First-principles data

| Crystal | Symmetry | Case | Functional | Remark | Result | measured |
|---|---|---|---|---|---|---|
| ordered Cd0.5Zn0.5Te | R3m | - | bond-order (force field) | without LO-TO splitting | highest phonon wavenumber at q = 0 (without LO–TO splitting) 226 cm-1 | - |
| Co4 Fe7 Ni3 | Pm | strained +1.5% in shear between [001] and [010] | PBEsol | - | net magnetization 1.82 μB per atom | - |
| La2 O6 Sc1 Y1 | P3m1 | - | r2SCAN | - | theoretical band gap 3.97 eV | - |
| Re1 Se1 Te1 | P-6m2 | - | PBE+D3(BJ) | - | atomic volume 21.7 Å3/atom | - |
| 4H-Si | - | - | Tersoff (force field) | - | VRH shear modulus G 51.87 GPa; aggregate Young's modulus Y (VRH) 132.2 GPa; C11 172.1 GPa; C12 69.52 GPa; C13 51.80 GPa; C33 189.8 GPa | Si (diamond cubic, Fd-3m): shear modulus 63.7 GPa (300 K, square root of c44(c11-c12)/2 from single-crystal constants); Si (phase not stated): Young's modulus 160 GPa (membrane material) |
| ordered Si0.5Ge0.5 | P6_3/mmc | - | GFN1-xTB (tight binding) | - | atomic volume 18.6 Å3/atom | - |
| NaBiS2 | I41/amd | - | LDA | - | theoretical direct gap Eg,dir 0.790 eV | NaBiS2 (alloy, Fm-3m): band gap 1.4 eV (nanostructure, optical absorption) |
| O1 Pb1 | P4/nmm | constrained to the SnO lattice | HSE06 | - | theoretical band gap 0.78 eV | unstrained O1 Pb1 (tetragonal alpha-O1 Pb1 (litharge), P4/nmm): band gap 1.8 eV (single crystal, reflectivity) |
| Ga2 S5 Sn2 | P-3m1 | - | LDA | - | near-Fermi-level density of states (DOS, window half-width ≈ 0.2 eV) 0.186 states/eV per atom; C11 -26.06 GPa; C12 162.1 GPa; C13 32.17 GPa; C33 65.08 GPa; C44 -2.64 GPa | - |
| CsGaTe2 | C2/c | -3% biaxial strain in the (010) plane | HSE06@PBE | - | theoretical direct gap Eg,dir 2.254 eV | - |
| Ca1 F2 Hf1 O2 | R3m | - | SevenNet-0 (machine-learned potential) | without LO-TO splitting | highest phonon wavenumber at q = 0 (without LO–TO splitting) 652 cm-1 | - |
| β1-NiZn | - | -0.8% isotropic strain within the (001) plane | PET-OMAD-S (machine-learned potential) | - | strain energy per atom 0.772 meV/atom; direction-averaged in-plane stress σip (positive for tension) -1.258 GPa | - |
| F1 Rb2 Te2 Y1 | Cmmm | - | PBE | - | atomic volume 34.2 Å3/atom | - |
| ordered Ta0.5Nb0.5P | P-6 | - | PET-OMAD-S (machine-learned potential) | - | ΔHf -0.44 eV atom⁻¹ | - |
| C3 Ge2 Si5 | P3m1 | - | SevenNet-l3i5 (machine-learned potential) | - | lowest optical phonon frequency at Γ (imaginary shown as negative) 35.80 cm-1 | - |
| F6 K2 Mg1 Sn1 | C2/m | - | RPBE | doubtful: it includes the strain energy of another functional's geometry | ΔHf -2.74 eV atom⁻¹ | - |
| Co1 Cu1 In1 Ni1 | F-43m | - | r2SCAN | - | Fermi-surface average of vF 2.541 10⁵ m/s | - |
| Mn1 Pt1 Sr1 | Pmc2_1 | - | PBE | - | ΔHf -0.37 eV atom⁻¹ | - |
| Se4 Sn1 Zr1 | I-4 | - | PBE | - | atomic volume 34.5 Å3/atom | - |
| Co1 Fe1 Ni1 Pt1 | Pmmm | -1% uniaxial strain parallel to [010] | PBEsol | - | net magnetization 1.38 μB per atom | unstrained Fe0.25Co0.25Ni0.25Pt0.25 (alloy, Fm-3m): saturation moment per atom 1.456 μB (50 K, isothermal magnetization curve) |
| ordered ZnSe0.25Te0.75 | Pmm2 | - | PBEsol | - | bulk modulus K 53 GPa | - |
| O8 Ru1 Ti1 V2 | Cm | - | PBEsol | - | ΔHf -2.25 eV atom⁻¹ | - |
| VSiC2 | P3m1 | - | PBEsol | - | near-Fermi-level density of states (DOS, window half-width ≈ 0.4 eV) 0.501 states/eV per atom | - |
| Pt2GeSi | P21/c | - | LDA | doubtful: it includes the strain energy of another functional's geometry | ΔHf -0.59 eV atom⁻¹ | - |
| Cr1 K1 S2 | R-3m | - | r2SCAN | - | bulk modulus K 61 GPa | - |
| ordered CeCl1.5Br1.5 | Pm | uniaxially strained by -3.6% along [010], zero transverse strain | PBE | - | mean NN distance 2.920 angstrom; shortest Cl–neighbor distance in the first coordination shell 2.853 angstrom; maximum first-shell Cl–neighbour separation r_max 3.648 angstrom | - |
| C1 Ge1 Sn1 Ta1 | P3m1 | at 6 GPa | PBEsol | - | relative change in volume ΔV/V0 -5.345 % | - |
| Al2 B6 Fe1 | R-3m | - | r2SCAN | - | near-Fermi-level density of states (DOS, window half-width ≈ 0.2 eV) 0.188 states/eV per atom; near-EF spin polarization -6.22 %; maximum site-projected spin moment 2.399 Bohr magnetons | - |
| TiWO5 | C2 | on the lattice of HfWO5 | AM05 | - | orientationally averaged effective hole mass (harmonic average) 2.501 m_e | - |
| NdLaBr4 | - | sheet, +1.5% biaxial strain in its plane | RPBE | - | E_vac − EF 3.96 eV | - |
| MoTaS2Te2 | - | sheet | PBEsol | - | near-Fermi-level density of states (DOS, window half-width ≈ 0.2 eV) 0.635 states/eV per atom | - |
| B1 Li1 O2 | P2_1/c | at 2 GPa | PBEsol | - | me* 0.63 m_e | - |